Formula	Space group	Case	Theory	Remark	Result	expt.
CaZnO2	P-4m2	-	rigid-ion Morse (force field)	doubtful: it relaxed to a cell whose proportions differ from the given one's by over 8%	C11 189.4 GPa; C12 213.9 GPa; C13 60.98 GPa; C33 64.33 GPa; C44 -0.47 GPa	-
AlPN2	R3m	-	PBEsol	-	C11 137.4 GPa; C12 247.5 GPa; C13 74.22 GPa; C33 326.7 GPa; C44 85.11 GPa	-
face-centered cubic Pt	-	-	GFN1-xTB (tight binding)	-	C11 195.8 GPa; C12 192.3 GPa; C44 -24.95 GPa	C11 347 GPa (fcc), C12 254 GPa (extrapolated to 0 K), C44 76 GPa (fcc)
InBN2	R3m	-	PET-MAD-S 1.6 (machine-learned potential)	-	C11 -85.17 GPa; C12 456.4 GPa; C13 122.3 GPa; C33 555.3 GPa; C44 49.54 GPa	-
rock salt VC	-	-	SevenNet-0 (machine-learned potential)	-	C11 376.4 GPa; C12 245.3 GPa; C44 -18.30 GPa	-
Pb2CrMoO8	I-4m2	-	MACE-MPA-0 (machine-learned potential)	-	C11 83.18 GPa; C12 27.47 GPa; C13 43.55 GPa; C33 137.6 GPa; C44 -64.09 GPa	-
BiAlSb2	P-4m2	-	r2SCAN+rVV10	doubtful: the cell is unstable against strain in DFT	C11 55.59 GPa; C12 28.79 GPa; C13 40.20 GPa; C33 70.44 GPa; C44 -27.41 GPa	-
Sc2CuGeN4	P-6m2	-	PET-OMAD-S (machine-learned potential)	-	C11 170.4 GPa; C12 210.9 GPa; C13 135.4 GPa; C33 183.9 GPa; C44 50.42 GPa	-
FeNiHgPb	P4mm	-	PET-OMat-S (machine-learned potential)	-	C11 90.78 GPa; C12 67.48 GPa; C13 67.31 GPa; C33 91.96 GPa; C44 -3.57 GPa	-
In	Pm-3m	-	PET-OMat-S (machine-learned potential)	-	C11 73.37 GPa; C12 4.42 GPa; C44 -8.37 GPa	-
bcc Mg	-	-	SevenNet-0 (machine-learned potential)	-	C11 30.74 GPa; C12 33.32 GPa; C44 16.03 GPa	-
body-centered cubic Ru	-	-	PBE	doubtful: the cell is unstable against strain in DFT	C11 52.43 GPa; C12 396.3 GPa; C44 180.6 GPa	-
NaLiAg2Te2	P-3m1	-	PET-OMat-S (machine-learned potential)	-	C11 55.33 GPa; C12 38.55 GPa; C13 11.88 GPa; C33 34.12 GPa; C44 1.42 GPa	-
HfSi4Ge5	I-4m2	-	SevenNet-0 (machine-learned potential)	-	C11 104.9 GPa; C12 55.19 GPa; C13 71.03 GPa; C33 125.9 GPa; C44 -18.12 GPa	-
PbCdTe2	R3m	-	SevenNet-l3i5 (machine-learned potential)	-	C11 34.71 GPa; C12 22.17 GPa; C13 21.13 GPa; C33 43.95 GPa; C44 0.21 GPa	-
PdFe	Pm-3m	on the lattice of CoFe	SevenNet-l3i5 (machine-learned potential)	-	C11 709.3 GPa; C12 817.6 GPa; C44 228.1 GPa	-